First-principles data

Within PET-OMat-S (machine-learned potential), monoclinic Ni$_{5}$Pt$_{3}$Al$_{2}$ (space group Pm, no. 6) is found to have a mean atomic volume of 12.8 A^3/atom. Within DFT (r2SCAN), monoclinic InAl$_{3}$Bi$_{4}$ (space group Cm, no. 8) is found to have a ΔE$_{f}$ of -0.02 eV atom⁻¹. Within DFT (r2SCAN), 2H delafossite AgAlO$_{2}$ (-1% equibiaxial strain in (0001)) is found to have a minimum optical phonon frequency ω$_{min}$ at the Γ point (imaginary modes negative) of 48.23 cm-1, a mean κ$_{lat}$ (T = 300 K) of 51.14 W/mK, a κ$_{ph}$(300 K) perpendicular to the c axis of 55.46 W/mK, a lattice thermal conductivity parallel to c (300 K) of 42.49 W/mK and an average lattice thermal conductivity of the isotopically pure crystal at room temperature of 51.81 W/mK. Within PET-OMAD-S (machine-learned potential), triclinic CuInGeTe$_{3}$Se (space group P1, no. 1) (remark: without LO-TO splitting) is found to have an ω$_{max}$(Γ) of 231 cm-1. Within DFT (PBEsol), cubic Mg$_{6}$Bi$_{2}$N (space group Fm-3m, no. 225) (remark: without LO-TO splitting) is found to have an ω$_{max}$(Γ) of 395 cm-1. tetragonal HgWO$_{4}$ (space group I4$_{1}$/a, no. 88) was studied in PET-OMat-S (machine-learned potential) (remark: without LO-TO splitting), where its ω$_{max}$(Γ) equals 828 cm-1. Measurements on HgWO4 (C2/c) find a highest zone-centre phonon of 924 cm⁻¹ (powder, Raman scattering at ambient pressure). Within hybrid DFT (HSE06), TiS (space group Cmcm) is found to have a ΔE$_{f}$ of -1.55 eV atom⁻¹. In experiments on TiS (P63/mmc), the formation enthalpy is -65 kcal/mol (298 K). CaMg3Bi2N6 (space group P1) was studied in r2SCAN+D3(BJ)-ATM, where its ΔE$_{f}$ equals -0.27 eV atom⁻¹.